PBEsol predicts that Cd2SeTe (P-4m2, No. 115) (remark: without LO-TO splitting) has a highest-frequency Γ mode without LO–TO splitting of 169 cm⁻¹.

r²SCAN gives Zr2Co2Ni (Immm) (-1.6% biaxial strain in the (001) plane) a N(E) within ~0.2 eV of E_F of 1.074 states/eV per atom, a strain energy per atom of 4.841 meV per atom and an avg. in-plane stress (+ = tension) of -3.495 GPa.

optB88-vdW predicts that C6H4S4 (P21/c, No. 14) (at a pressure of 3 GPa) has a calculated bandgap energy of 1.0 eV.

r²SCAN gives tin dioxide (C2/m, No. 12) a Sn-site bond length averaged over the 6 nearest neighbours of 2.073 Å.

r²SCAN predicts that Al5As4Sb (R-3m, No. 166) (remark: doubtful) has a N(E) within ~0.2 eV of E_F of 0.257 states/eV per atom.

HSE06 gives Sc4Bi2SeS (I-4m2, No. 119) (using the In4Bi2SeS cell parameters) a N(E) within ~0.2 eV of E_F of 0.496 states/eV per atom.

PBEsol+DMFT predicts that intermetallic HfPdFeGa (I-4m2, No. 119) (shear strain of +1.2% between the [001] and [110] directions) has a calculated bandgap energy of 0.0 eV.

HSE06 predicts that CsK2Cr3Te6 (C2/m) (spins alternating (001) planes) has a magnetization M of 0.0 μB/atom.

PET-OMat-S (machine-learned potential) gives intermetallic Ca8Pd (Fm-3m, No. 225) a polycrystalline longitudinal elastic wave velocity v_l of 3.891 km s⁻¹, a polycrystalline shear wave velocity of 2.088 km s⁻¹ and a Debye temperature derived from elastic moduli of 204.0 K.

SevenNet-0+D3(BJ) (machine-learned potential) predicts that BaAgPO4 (P-42c, No. 112) has a cell volume per atom of 20 Å^3/atom.

HSEsol gives chalcopyrite zinc tin arsenide a calculated E_g (direct) of 0.593 eV. When it is measured, the band gap is 0.7 eV (polycrystal, thermal gap from Arrhenius slope of high-temperature conductivity).

HSE06+D3(BJ) gives P4SO6 (P21/c) (at 1 GPa) a cell volume per atom of 15 Å^3/atom.

r²SCAN+D3(BJ) predicts that C52H46O4 (P-1, No. 2) (remark: doubtful: the cell isn't fully relaxed) has an E_form of -0.1 eV atom⁻¹.

r²SCAN gives Ti2IrRhCo2Al2 (P-4m2) an E_form of -0.9 eV atom⁻¹.

HSE06 predicts that Y6In2CN (P4/mmm, No. 123) has a N(E) within ~0.2 eV of E_F of 0.258 states/eV per atom.

HSE06 gives H4MnSb3NS6 (R3) a cell volume per atom of 20 Å^3/atom.

rMS-RPBEl gives Cu2Ag7 (P-31m) a N(E) within ~0.2 eV of E_F of 0.240 states/eV per atom.

PBEsol predicts that BaSrZr2O6 (barium strontium zirconium oxide) (Pmm2, No. 25) (using the BaSrTi2O6 cell parameters) has a lowest q = 0 optical phonon frequency ν_opt (minus sign if imaginary) of -40.56 cm⁻¹, a mean clamped-ion dielectric constant of 4.844 and a long-wavelength refractive index n_∞ averaged over polarisation directions of 2.201.

HSE06 gives Pb2SeTe (P4/mmm, No. 123) a calculated E_g (direct) of 0.579 eV. In the lab, PbSe0.5Te0.5 (alloy, Fm-3m) shows a band gap of 0.3 eV (300 K, optical gap).

rev-vdW-DF2 gives MnPt2Se6 (manganese platinum selenide) (C2/m, No. 12) (FM state) a maximum site-projected spin moment of 3.016 μ_B.

SevenNet-0 (machine-learned potential) gives Tl3SeO3F3 (R3m, No. 160) a lowest q = 0 optical phonon frequency ν_opt (minus sign if imaginary) of -65.85 cm⁻¹.

mTASK predicts that intermetallic Co3Ni (P-6m2, No. 187) has a magnetization M of 1.6 μB/atom.

PET-MAD-S 1.6 (machine-learned potential) predicts that Mg4Ga2N (magnesium gallium nitride) (I41/amd, No. 141) has a bulk modulus B_0 of 69 GPa.

PBEsol+D3 gives tin(IV) bromide (C2/c, No. 15) (at a pressure of 8 GPa) an effective mass of electrons of 0.32 m0.